Zr5Al3C (10-12) surface [P6_3/mcm, hexagonal] | r²SCAN | γ_surf 1.89 J/m^2
BaCu2O2 [I4_1/amd, tetragonal] | r²SCAN+rVV10 | calculated density 6.08 g/cm³ | formation energy with respect to competing phases 7 meV per atom | cohesive energy E_c 4.76 eV/atom
PrThPd6 [P4/mmm, tetragonal] | r²SCAN | elastic shear modulus 59 GPa | Young's modulus 154 GPa
LaRhSn [P-62m, hexagonal] | r²SCAN | E_form -0.94 eV/atom
MgCd2Te3 (010) surface [Imm2, orthorhombic] | r²SCAN | E_vac − E_VBM 5.83 eV
LaBiSe3 [Cmcm] | AMSET without the carriers' screening of phonons (r²SCAN's bands fitted to HSE06's, with spin-orbit coupling) | relative contribution of polar optical phonons to hole scattering in the pure crystal at 900 K 99 % | AMSET peak σS² along the most favorable axis divided by σS² along the least favorable axis at equal p-type doping and 900 K 4.6 | peak thermoelectric power factor (PF) for holes along the most favorable axis calculated with AMSET at 900 K 12.9 μW/(cm K²) | σ (p = 10¹⁹ cm⁻³, 900 K, AMSET) 30 S/cm | μ_h (p = 10¹⁹ cm⁻³, 900 K, AMSET) 18 cm2/V·s
Ho3TlS [Pnma] | r²SCAN+rVV10 | average volume per atom 25.1 Å^3/atom
Ni3Sn-type LaAl3 [P63/mmc] | r²SCAN | B_0 65 GPa [measured: bulk modulus 63 GPa (high-pressure equation of state)]
Bi2MgMnO6 [R3] | r²SCAN+U | elastic shear modulus 61 GPa | Young's modulus 155 GPa
chalcopyrite AgGaSe2 | AMSET without the carriers' screening of phonons (r²SCAN's bands fitted to HSE06's, with spin-orbit coupling) | AMSET-calculated electron mobility μ_e at 600 K 217 cm2/V·s | Seebeck coefficient calculated with AMSET at 600 K and an electron concentration of 10¹⁹ cm⁻³ -147 μV K⁻¹ | AMSET electron mobility along the second-best axis at 600 K 204 cm2/V·s | Fröhlich scattering rate for electrons in the pristine material at 600 K 52.9 per ps | fraction of electron scattering due to polar phonons in the pure crystal at 600 K 92 % | electron conductivity σ_n at 600 K (10¹⁹ electrons/cm³, AMSET) 245 S/cm
Mg3ZnTe4 (221) surface [P-43m, cubic] | r²SCAN+rVV10 | γ_surf 0.60 J/m^2
Mg2VO3 [P-3m1, trigonal], temperature: 300, mass of: Mg, mass: 40.1 | Boltzmann equation in r²SCAN+U, with Mg's mass set to 40.1 (remark: without scattering by spins) | r2SCAN+U phonon thermal conductivity in the b direction at 300 K from the Boltzmann transport equation with one element's atomic mass changed 25.31 W/(m K) | phonon thermal conductivity in the c direction at 300 K from the BTE with r2SCAN+U force constants and an artificial mass for one element 28.23 W/(m K)